Calculated properties

Ba2BiNbO6 (P4/mmm)
functional: r2SCAN
volume: 15.8 Å³/atom

ZrSnS4 (P2/m), at 2 GPa
functional: PET-MAD-S 1.6+D3(BJ) (machine-learned potential)
volume: 21.7 Å³/atom

γ-BLiO2
functional: PBE
volume: 7.3 Å³/atom
experiment: BLiO2 (P21/c): volume 9.26 Å³/atom (diffraction)

PtRu2 (P-3m1)
functional: PBE
volume: 14.5 Å³/atom

VZr (Pm-3m), -1.2% uniaxial strain along [001]
functional: PBEsol
volume: 18.2 Å³/atom

Cu3NbS2Te2 (Cmm2)
functional: PBEsol
volume: 21.7 Å³/atom

cubic ClCsO4
functional: PET-MAD-S 1.6 (machine-learned potential)
volume: 20.2 Å³/atom
experiment: volume 21.01 Å³/atom (diffraction)

Ni4Zn (R-3m), -0.8% uniaxial strain along [0001]
functional: MACE-MPA-0 (machine-learned potential)
volume: 11.3 Å³/atom

O6SnSr2Ti (P4/mmm)
functional: PBEsol
volume: 12.9 Å³/atom

O6Pb2TiZr (P4/mmm)
functional: r2SCAN
volume: 13.4 Å³/atom

Ti2CN (Pmmm)
functional: MACE-MPA-0 (machine-learned potential)
volume: 9.9 Å³/atom

B2 AuZn (Pm-3m)
functional: PBE
volume: 16.2 Å³/atom
experiment: volume 16.23 Å³/atom (diffraction)

LuNi2B2C (I4/mmm), -1.5% biaxial strain in the (001) plane
functional: PBEsol
volume: 10.1 Å³/atom

Al2Ge3Li2O12Si (P1), +0.8% uniaxial strain along [100]
functional: PET-OMat-S (machine-learned potential)
volume: 10.8 Å³/atom

AlCe2O6Ru (I4/m)
functional: MACE-MPA-0 (machine-learned potential)
volume: 11.6 Å³/atom

N2VZr (P4/mmm), +2.25% uniaxial strain along [110]
functional: PBEsol
volume: 10.5 Å³/atom

L11 CoPt (R-3m)
functional: PBE
volume: 13.6 Å³/atom
experiment: CoPt (P4/mmm): volume 13.34 Å³/atom (diffraction)

B4FeHoSc2 (C2/m)
functional: PBE
volume: 13.8 Å³/atom

Bi2Mo3Zr3 (R32), -3% biaxial strain in the (0001) plane
functional: PET-MAD-S 1.6 (machine-learned potential)
volume: 18.9 Å³/atom

CdHg4Se5 (R3m)
functional: PBEsol
volume: 28.9 Å³/atom

In3Al2P5 (R3m)
functional: PBEsol
volume: 23.3 Å³/atom

HfTi2NiSi4 (Pm)
functional: PBEsol
volume: 14.4 Å³/atom

AgAlPtRu (F-43m)
functional: PBEsol
volume: 14.6 Å³/atom

As3Ga4Sb (Amm2)
functional: WC
volume: 24.6 Å³/atom